crystal & space group & case & experimental value & functional & remark & result \\
\hline
PtCu$_{2}$Al & #10 & - & - & r²SCAN & - & ρ(300 K) 8.8 micro-ohm cm \\
MgPb$_{2}$S$_{2}$Se & #139 & - & - & r2SCAN50 & - & theoretical band-gap energy 3.58 eV \\
LaCuNiGe$_{2}$ & #119 & lattice fixed to that of LaCuAuGe$_{2}$ & - & r²SCAN & - & basal-plane resistivity due to electron-phonon scattering at 300 K 31.97 micro-ohm cm; c-axis electron-phonon resistivity at 300 K 19.52 micro-ohm cm; total EPC strength λ 0.476; electronic MFP λ$_{e}$ (T = 300 K) 5.735 nm \\
Cd$_{3}$Au$_{2}$Zn & #123 & - & - & PET-OMAD-S (machine-learned potential) & - & lowest Γ-point phonon frequency excluding acoustic modes (imaginary reported as negative) 47.04 cm⁻¹ \\
Sn4GeTe5 & R-3m & - & - & GAM & doubtful & reciprocal of the direction-averaged inverse hole effective mass 0.072 m0 \\
Ti$_{2}$S & #194 & lattice fixed to that of Zr$_{2}$S & - & r2SCAN+SOC & - & DOS near E$_{F}$ (about ±0.2 eV) 0.934 states/eV per atom \\
Cr$_{2}$Ir & #63 & +3.38% shear deformation between [100] and [010] & - & BEEF-vdW & - & DOS near E$_{F}$ (about ±0.2 eV) 1.252 states/eV per atom; strain energy per atom 6.483 meV atom⁻¹; shear stress 4.749 GPa \\
Ir$_{6}$SiGe & #121 & +2.25% axial strain along [001] at fixed cross-section & - & r2SCAN+SOC & - & DOS near E$_{F}$ (about ±0.2 eV) 0.554 states/eV per atom; strain energy per atom 10.76 meV atom⁻¹; σ (uniaxial, tension positive) 10.60 GPa \\
Zn$_{2}$Ga$_{2}$O$_{5}$ & #160 & - & - & LDA & doubtful: it includes the strain energy of another functional's geometry & ΔH$_{f}$ -1.88 eV per atom \\
CrPb$_{2}$ & #139 & - & - & SevenNet-0 (machine-learned potential) & not the ground state; without LO-TO splitting & highest Γ-point phonon frequency 134 cm⁻¹ \\
YGa$_{3}$N$_{4}$ & #25 & - & - & HSE06 & - & theoretical band-gap energy 2.57 eV \\
PbZn3TeS3 & Pm & - & - & MACE-MPA-0 (machine-learned potential) & - & ΔH$_{f}$ -0.54 eV per atom \\
FePt2Ni & P4/mmm & -1.5% uniaxial strain along [001] & - & r²SCAN & - & magnetic moment per atom 1.29 μB per atom \\
Cd3ZnSTe3 & R3m & - & - & PET-OMat-S+D3(BJ) (machine-learned potential) & - & bulk modulus B 45 GPa \\
Cd3ZnO4 & P-43m & -1% biaxial strain in the (110) plane & unstrained Cd3ZnO4 (alloy, Fm-3m): optical gap 2.8 eV & r²SCAN & - & theoretical lowest direct bandgap 0.184 eV \\
Ba$_{2}$CaSiO$_{5}$ & #111 & - & - & DD-PBE0 & - & theoretical band-gap energy 5.37 eV \\
Ta4AgPd5 & Cmmm & - & - & PBEsol & - & ΔH$_{f}$ -0.21 eV per atom \\
Cu$_{3}$Ag$_{3}$O$_{2}$ & #1 & - & - & MACE-MPA-0 (machine-learned potential) & - & polycrystalline shear modulus in the Voigt-Reuss-Hill approximation 26.80 GPa; Young's modulus E in the Hill approximation 73.91 GPa; highest Gamma-point phonon wavenumber of the calculated cell 431.9 cm⁻¹; ΔE$_{mix}$ vs. P$\bar{3}$1m Ag$_{3}$O and P$\bar{3}$1m Cu$_{3}$O 17.99 meV atom⁻¹; polycrystalline Poisson's ratio ν (Hill average) 0.379; longitudinal acoustic velocity (polycrystalline average) 4.033 km s⁻¹ \\
In$_{3}$GaTeS$_{3}$ & #6 & - & - & r²SCAN & - & shortest bond length from Ga to its first coordination sphere 2.327 angstrom; maximum first-shell bond length around gallium 2.702 angstrom \\
Ba$_{3}$Pd$_{3}$Zn$_{3}$Ga$_{2}$Si & #8 & - & - & r²SCAN & - & mean bond length at the Ga site for 6-fold coordination 2.595 angstrom; mean bond length at the Si site for 6-fold coordination 2.578 angstrom \\
Pb$_{6}$S$_{5}$Te & #12 & - & - & r²SCAN & - & a 7.424 angstrom; b-axis lattice constant 12.93 angstrom; c lattice constant 7.440 angstrom; crystallographic density D$_{x}$ 7.566 g/cc; avg. NN distance r$_{NN}$ 2.963 angstrom; angle β between the conventional lattice vectors a and c 109.7 degrees \\
MoPd4 & R-3m & +1.5% biaxial strain in the (0001) plane, other dimensions held & - & TM & - & DOS near E$_{F}$ (about ±0.2 eV) 1.344 states/eV per atom; strain energy per atom 10.11 meV atom⁻¹; average of the two in-plane principal stresses (tension taken as positive) 7.103 GPa \\
Na$_{2}$Pd$_{3}$O$_{4}$ & #71 & uniaxial strain ∥ [001]: +2% & - & r²SCAN & - & strain energy per atom 1.574 meV atom⁻¹; σ (uniaxial, tension positive) 2.031 GPa \\
AlB2-type ScB$_{2}$ & - & - & - & PBEsol & - & lowest Γ-point phonon frequency excluding acoustic modes (imaginary reported as negative) 427.6 cm⁻¹ \\
YNiCuSi2 & I-4m2 & - & - & LDA & - & cell volume per atom 14.5 Å^3/atom \\
LaGaSe2 & P21 & at 4 GPa & - & HISS+SOC & - & theoretical band-gap energy 1.25 eV \\
AuPb & P21/m & - & - & PBEsol & - & bulk modulus B 76 GPa \\
Cu$_{2}$ZnSiS$_{2}$Te$_{2}$ & #5 & (001) plane strained biaxially by +1.5% & - & vdW-DF-cx & - & theoretical band-gap energy 0.73 eV \\
Ni5AgSn2 & Amm2 & - & - & HSE06 & doubtful: it includes the strain energy of another functional's geometry & ΔH$_{f}$ -0.05 eV per atom \\
HfTa$_{2}$NbC$_{4}$ & #123 & - & - & PBEsol & - & cell volume per atom 11.2 Å^3/atom \\
Cu$_{2}$In$_{4}$SbPS$_{4}$ & #21 & - & - & N12-SX & - & theoretical band-gap energy 0.60 eV \\
Mg$_{4}$CuGa & #97 & under biaxial strain of +3% in the (100) plane, other dimensions fixed & - & PET-MAD-S 1.6 (machine-learned potential) & - & lowest Γ-point phonon frequency excluding acoustic modes (imaginary reported as negative) 107.9 cm⁻¹ \\